1. Al2 Ca1 O7 Sb2 (R32, rhombohedral): HSE06 calculated band gap 4.31 eV
2. Nb2 Pd1 Te6 (C2/m, monoclinic), (40-3) surface: r2SCAN+rVV10 work function 4.95 eV
3. Mo12 O48 Sc7 Tc1 (P1, triclinic), pH: 7: a Pourbaix diagram (r2SCAN, with tabulated energies of ions and oxides) driving force to decompose in water at pH 7 and 1.23 V 0.07 eV per atom, share of its atoms other than O and H that dissolve or leave as gas at pH 7 and 1.23 V 65 %, volume of the solids with oxygen that it turns into at pH 7 and 1.23 V, over its own 0.2
4. B20-type manganese monogermanide, (110) surface: r2SCAN adsorption energy of whole H2O in r2SCAN -0.39 eV